DFT results

| crystal | space group | system | theory | remark | top optical phonon [cm-1] | expt. |
|---|---|---|---|---|---|---|
| Hg4ZnSe2Te3 | R3m | -3% biaxial strain in the (11-20) plane, other dimensions held | Stillinger-Weber (force field) | without LO-TO splitting | 307 | - |
| ScRh₂Si₂ | I4/mmm, tetragonal | - | SevenNet-0 (machine-learned potential) | without LO-TO splitting | 480 | - |
| wolframite-type ScTaO₄ | P2/c, monoclinic | uniaxially strained by -2% along [100] | r2SCAN | without LO-TO splitting | 838 | - |
| ZrSnSe₂Te₂ | P2/m, monoclinic | - | rVV10 | without LO-TO splitting | 210 | - |
| BaPdSnSi₂ | I4mm, tetragonal | sheared by +3% between the [001] and [110] axes | PBEsol | without LO-TO splitting | 280 | - |
| MgSiO3 post-perovskite | Cmcm | +3.38% shear strain between [010] and [100] | HSE06 | without LO-TO splitting | 840 | unstrained MgSiO3 (R-3): highest zone-centre phonon = 802 cm⁻¹ (powder, 293 K, Raman spectroscopy) |
| Y2Cu2In | Immm | - | HSE06 | without LO-TO splitting | 196 | - |
| OF₂ | I4₁/amd, tetragonal | - | rVV10 | without LO-TO splitting | 922 | - |
| ZrMo₂O₈ | C2/m, monoclinic | sheared by +1.12% between the [100] and [010] axes | PET-OMat-S+D3(BJ) (machine-learned potential) | without LO-TO splitting | 945 | - |
| Hf₂RuCu | Fm3̄m, cubic | uniaxially strained by -0.8% along [110] | PET-OMAD-S (machine-learned potential) | without LO-TO splitting | 159 | - |
| In₂Al₂NP₃ | Pmm2, orthorhombic | uniaxially strained by -1.5% along [010] | r2SCAN | without LO-TO splitting | 653 | - |
| VGaRu₂ | P4/mmm, tetragonal | - | MACE-MPA-0 (machine-learned potential) | without LO-TO splitting | 239 | - |
| LaCu₃B | Pm3̄m, cubic | - | PBEsol | without LO-TO splitting | 472 | - |
| CsK₂Ag₃Sb₂ | R3̄m, rhombohedral | - | r2SCAN | without LO-TO splitting | 199 | - |
| ordered Si₁.₅Ge₀.₅C₃ | Cm, monoclinic | biaxially strained by +1.5% in the (100) plane, cell otherwise fixed | HSE06 | without LO-TO splitting | 975 | - |
| Be2ZnCdS4 | Pm | - | optPBE-vdW | without LO-TO splitting | 554 | - |
| BaLaCoO₄ | I4mm, tetragonal | - | r2SCAN | without LO-TO splitting | 603 | - |
| ordered HgSe₀.₇₅Te₀.₂₅ | R3m, rhombohedral | (112̄0) in-plane biaxial strain of -2.4% | r2SCAN | without LO-TO splitting | 177 | - |
| AsTeBr | P6₃mc, hexagonal | - | rev-vdW-DF2 | without LO-TO splitting | 234 | - |
| Au3In2GaO6 | C2/m | - | PBEsol | without LO-TO splitting | 636 | - |
| ordered Ga₀.₅In₀.₅SbTe₃ | Imm2, orthorhombic | - | SevenNet-l3i5 (machine-learned potential) | without LO-TO splitting | 125 | - |
| ScZn3AlO6 | R3m | - | rigid-ion Morse (force field) | without LO-TO splitting | 788 | - |
| ordered ZnSe₀.₂₅Te₀.₇₅ | Pmm2, orthorhombic | - | PET-MAD-S 1.6+D3(BJ) (machine-learned potential) | without LO-TO splitting | 212 | - |
| ordered ZnS₀.₂Se₀.₈ | I4̄, tetragonal | - | Stillinger-Weber (force field) | without LO-TO splitting | 426 | - |
| Sr2Ca2SbBiO | I4mm | -2% uniaxial strain along [001] | r2SCAN | without LO-TO splitting | 303 | - |
| Ba3Sr3P3ICl2 | Cm | -3.6% biaxial strain in the (001) plane | HSE06 | without LO-TO splitting | 264 | - |
| ordered Mg₁.₅Zn₀.₅Ag | Cmmm, orthorhombic | - | PET-OMat-S (machine-learned potential) | without LO-TO splitting | 234 | - |
| SrCa₂LaNi | P4/mmm, tetragonal | (100) in-plane biaxial strain of -2.25% | SevenNet-l3i5 (machine-learned potential) | without LO-TO splitting | 214 | - |
| PtSBr₂ | P2₁/m, monoclinic | (100) in-plane biaxial strain of -2% | r2SCAN+rVV10 | without LO-TO splitting | 403 | - |
| Rb₂AgBr₃Cl | Amm2, orthorhombic | - | MACE-MPA-0 (machine-learned potential) | without LO-TO splitting | 228 | - |
| Sr₄Te₃ | R3̄m, rhombohedral | uniaxially strained by -2% along [112̄0] | PBEsol | without LO-TO splitting | 151 | - |
| ordered Pt₂Ge₀.₅Si₀.₅ | P4/mmm, tetragonal | - | r2SCAN | without LO-TO splitting | 384 | - |